{"formula": "CuGe2As3", "sg": "Cc", "case": "at 0.5 GPa", "xc": "r²SCAN", "cell volume per atom [Å³/atom]": 21.8}
{"formula": "HfPd2In", "sg": "P4/mmm, #123", "xc": "PET-OMat-S (machine-learned potential)", "cell volume per atom [Å³/atom]": 18.5}
{"formula": "U2PtC2", "sg": "I4/mmm, #139", "xc": "HISS", "remark": "doubtful", "cell volume per atom [Å³/atom]": 16.5}
{"formula": "MnCrAl6", "sg": "P4/mmm, #123", "xc": "MACE-MPA-0 (machine-learned potential)", "cell volume per atom [Å³/atom]": 14.0}
{"formula": "LaAu", "sg": "Pnma, #62", "xc": "PET-OMat-S (machine-learned potential)", "cell volume per atom [Å³/atom]": 27.8}
{"formula": "Nb5Ge", "sg": "P-62m, #189", "xc": "r2SCAN+rVV10", "cell volume per atom [Å³/atom]": 17.6}
{"formula": "ZrNiSi3", "sg": "Cmmm", "case": "at 12 GPa", "xc": "MACE-MPA-0 (machine-learned potential)", "cell volume per atom [Å³/atom]": 14.2}
{"formula": "LaPt3Ge", "sg": "P4mm", "xc": "r²SCAN", "cell volume per atom [Å³/atom]": 19.4}
{"formula": "Pt2Cu7", "sg": "Immm, #71", "xc": "HSE", "cell volume per atom [Å³/atom]": 12.8}
{"formula": "Ge2SnSi3C6", "sg": "P1, #1", "xc": "SevenNet-l3i5 (machine-learned potential)", "cell volume per atom [Å³/atom]": 12.4}
{"formula": "rhombohedral Ba2BiTaO6", "case": "pressurized to 12 GPa", "xc": "r²SCAN", "cell volume per atom [Å³/atom]": 14.7}
{"formula": "Co2Au2In3Sn", "sg": "Pmm2, #25", "xc": "PET-OMat-S (machine-learned potential)", "cell volume per atom [Å³/atom]": 19.4}
{"formula": "Ti6AgAu", "sg": "Pm-3, #200", "xc": "SG4", "cell volume per atom [Å³/atom]": 16.2}
{"formula": "NbPtS2TeSe", "sg": "P1", "case": "P1 order with 60% unlike pairs", "xc": "r2SCAN+D3(BJ)", "cell volume per atom [Å³/atom]": 21.8}
{"formula": "Na2FeH4", "sg": "I4/mmm", "xc": "rMS-RPBEl", "remark": "doubtful: the cell isn't fully relaxed", "cell volume per atom [Å³/atom]": 10.0}
{"formula": "KLiNb2O6", "sg": "Amm2", "xc": "GGA-PBEsol", "cell volume per atom [Å³/atom]": 12.6}
{"formula": "Co4Ga3Al", "sg": "R-3m, #166", "case": "pressurized to 6 GPa", "xc": "HSEsol", "cell volume per atom [Å³/atom]": 10.8}
{"formula": "MgZn2Se3", "sg": "I-4m2, #119", "xc": "SevenNet-l3i5 (machine-learned potential)", "cell volume per atom [Å³/atom]": 24.8}
{"formula": "zircon-type LuVO4", "sg": "I41/amd, #141", "case": "uniaxial strain ε = +1% along [110]", "lab value": "unstrained LuVO4 (I41/amd): volume 12.80 Å³/atom (298 K, diffraction)", "xc": "SevenNet-0 (machine-learned potential)", "cell volume per atom [Å³/atom]": 13.1}
{"formula": "TaMo8", "sg": "I4/mmm, #139", "case": "pressurized to 1.5 GPa", "xc": "EAM (force field)", "cell volume per atom [Å³/atom]": 15.7}
{"formula": "C10H10O2S2", "sg": "C2/c", "case": "+1.5% biaxial strain in the (010) plane", "lab value": "unstrained C10H10O2S2 (C2/c): volume 10.54 Å³/atom (153 K, diffraction)", "xc": "r2SCAN+D3(BJ)", "cell volume per atom [Å³/atom]": 10.4}
{"formula": "Ti2CSb", "sg": "P63/mmc, #194", "xc": "HISS", "cell volume per atom [Å³/atom]": 14.5}
{"formula": "HfCrRuAl", "sg": "F-43m", "case": "+0.8% biaxial strain in the (111) plane", "xc": "SevenNet-0 (machine-learned potential)", "cell volume per atom [Å³/atom]": 15.2}
{"formula": "WFe3Si2", "sg": "P4/mmm", "case": "at 6 GPa", "xc": "PET-OMAD-S (machine-learned potential)", "cell volume per atom [Å³/atom]": 10.8}